Computed values

crystal & space group & case & theory & remark & result & measured \\
\hline
Y$_{4}$AuCu$_{2}$Zn(10$\bar{1}$0) surface & R$\bar{3}$m & d$_{slab}$ = 7.1 Å & DFT-PBEsol & - & surface energy γ 1.31 J/m² & - \\
ZrCd & P4/nmm & (100) surface, 9.2 Å film & HISS & - & electronic density of states near the Fermi level (within about 0.2 eV) 0.718 states/eV per atom & - \\
BaMnAl$_{3}$ & Pm$\bar{3}$m & - & PET-OMat-S (machine-learned potential) & - & longitudinal wave velocity of the polycrystalline aggregate 5.512 km/s; polycrystalline transverse sound velocity 3.343 km/s; Debye temperature Θ$_{D}$ from the average sound velocity 393.6 K & - \\
Ca$_{2}$Cu$_{3}$Al & P6$_{3}$/mmc & - & OFR2 & - & electronic density of states near the Fermi level (within about 0.4 eV) 0.475 states/eV per atom & - \\
rock-salt NpS(001) surface & - & d$_{slab}$ = 5.4 Å & DFT-r2SCAN & - & work function φ 2.70 eV & - \\
Ba$_{2}$SrPd$_{4}$Bi$_{3}$ & C222 & - & DFT-HSE06 & - & electronic density of states near the Fermi level (within about 0.4 eV) 0.374 states/eV per atom & - \\
Si3GeC4 & Amm2 & - & N12 & - & cell volume per atom 10.9 Å³ per atom & - \\
Hf$_{4}$GaGeC$_{2}$ & P$\bar{6}$m2 & - & MACE-MPA-0 (machine-learned potential) & - & elastic stiffness c44 101.5 GPa; Hill-averaged Poisson ratio 0.253; longitudinal wave velocity of the polycrystalline aggregate 4.822 km/s; polycrystalline transverse sound velocity 2.774 km/s; Debye temperature Θ$_{D}$ from the average sound velocity 362.8 K & - \\
La$_{2}$Sb(100) surface & P4/nmm & d$_{slab}$ = 9.2 Å & DFT-HSE06 & - & calculated energy band gap 0.00 eV & bulk La2Sb (I4/mmm): band gap 0 eV (a metal, no gap) \\
As & P$\bar{3}$m1 & neutral single vacancy (VAs), 36-atom cell, μ$_{i}$ = μ$_{i}$(pure element) & OFR2 & doubtful: it includes the strain energy of another functional's geometry & formation energy 1.76 eV & - \\
Bi$_{3}$SbS$_{2}$Te$_{4}$ & Pm & substitutional Ge impurity at the Sb site (GeSb), 1 out of 4 & SCAN+rVV10 & doubtful: it includes the strain energy of another functional's geometry & ΔE$_{sub}$ 0.34 eV & - \\
TaNb$_{2}$Mn$_{3}$(110) surface & P4/mmm & d$_{slab}$ = 4.3 Å & DFT-PBEsol & - & surface energy γ 2.79 J/m² & - \\
Cr2CoGe & F-43m & Al substituting for Ge, 1 in 8 & SOGGA & doubtful & electronic density of states near the Fermi level (within about 0.4 eV) 0.965 states/eV per atom; spin polarisation of the electronic states near the Fermi level 67.50 %; total spin magnetic moment of the cell 7.319 μ_B; largest local magnetic moment (spin contribution) 1.692 μ_B & - \\
orthorhombic La$_{2}$CoO$_{4}$ & - & - & DFT-r2SCAN & - & electronic density of states near the Fermi level (within about 0.4 eV) 0.140 states/eV per atom; spin polarisation of the electronic states near the Fermi level -52.27 %; largest local magnetic moment (spin contribution) 2.269 μ_B & ordered moment 2.9 μB (for Co) \\
ordered Ge$_{0.5}$Si$_{0.5}$C & Ama2 & - & DFT-HSE06 & - & calculated energy band gap 0.00 eV & - \\
MgCu$_{2}$In(10$\bar{1}$0) surface & P6$_{3}$/mmc & d$_{slab}$ = 11.3 Å & DFT-PBEsol & - & surface energy γ 1.45 J/m² & - \\